Q: What does PBEsol give for InAl₂BP₄ (space group P3m1, #156) (remark: doubtful: it includes the strain energy of another functional's geometry)?
A: The formation energy from the elements is -0.18 eV atom⁻¹.

Q: What does PBEsol give for intermetallic CeAg₂Ga₂ (space group I4/mmm, #139)?
A: The largest local spin magnetic moment μ_spin is 0.563 μB.

Q: What does HSE06 give for Cu₃TeS₃Cl (space group R3m, #160) (+1.6% (0001) biaxial strain, out-of-plane dimension fixed)?
A: The calculated energy band gap is 1.52 eV.

Q: What does PBE give for Ba3ZnP2Se (space group P4/mmm)?
A: The formation energy from the elements is -1.23 eV atom⁻¹.

Task: estimate the PBEsol result for Pb₆Sn₂Se₃Te₅ (space group Amm2, #38) ((001) biaxial strain, ε = +1%).
Answer: maximum first-shell Se–neighbour separation r_max 3.175 Å and (001) out-of-plane strain -0.110 %

Q: What does PBEsol give for Ho2O2Te (space group P-3m1) (on the lattice of Ho2O2Se)?
A: The calculated energy band gap is 0.00 eV.

Q: What does PBE give for SiC (space group P3m1, #156)?
A: The cell volume per atom is 10.5 A^3/atom.
Measurements on SiC (24-layer polytype, R3m) find a volume of 10.37 Å³/atom (diffraction).

Task: estimate the LDA result for FeAl (space group Pm-3m) (+1.6% biaxial strain in the (001) plane, other dimensions held).
Answer: density of states within about 0.2 eV of the Fermi energy 1.058 states/eV per atom, average Fermi velocity 3.174 10⁵ m/s, degree of spin polarisation around EF -75.20 %, largest local spin magnetic moment μ_spin 0.771 μB, total energy per atom referenced to zero strain 8.134 meV/atom and mean in-plane normal stress in the tension-positive convention 6.740 GPa
Experiment gives unstrained FeAl (Pm-3m) an ordered moment of 0 μB (for Fe).

Q: What does PBE+U give for barium strontium manganese oxide (Ba₂SrMn₃O₉) (space group P6₃/mmc, #194)?
A: The unit-cell parameter a is 5.624 Å and the unit cell dimension c is 13.72 Å.

Q: What does PBE+D3(BJ) give for lithium molybdenum sulfide (LiMo₃S₆) (space group P-3m1, #164) (at a pressure of 3 GPa)?
A: The density of states within about 0.2 eV of the Fermi energy is 0.534 states/eV per atom.

Task: estimate the PBEsol result for GaAl₄P₄As (space group R3m, #160) (at a pressure of 6 GPa).
Answer: CBM effective mass 0.31 m₀

Task: estimate the RPBE result for hafnium zirconium titanium nitride (Hf₃Zr₂TiN₆) (space group Cm, #8) (remark: doubtful: it includes the strain energy of another functional's geometry).
Answer: formation energy from the elements -1.72 eV atom⁻¹

Q: What does PBE0@PBE give for Au2WS4 (space group P-42m) (+1.5% uniaxial strain along [110])?
A: The calculated energy band gap is 1.98 eV.

Q: What does PBEsol give for SnGeSi6O16 (space group C2) (-2% biaxial strain in the (010) plane)?
A: The unit-cell parameter a is 15.55 Å, the cell length b is 7.157 Å, the unit cell dimension c is 7.015 Å, the crystal density is 2.929 g/cm3, the mean nearest-neighbour (NN) spacing is 1.652 Å and the shortest O nearest-neighbour distance is 1.629 Å.

Q: What does PBEsol give for magnesium zinc selenide (MgZnSe₂) (space group Cm, #8)?
A: The directional harmonic mean hole mass ⟨1/mh*⟩⁻¹ is 0.380 m₀.

Task: estimate the PBEsol result for gallium aluminum phosphide (GaAl₄P₅) (space group R3m, #160).
Answer: formation energy from the elements -0.54 eV atom⁻¹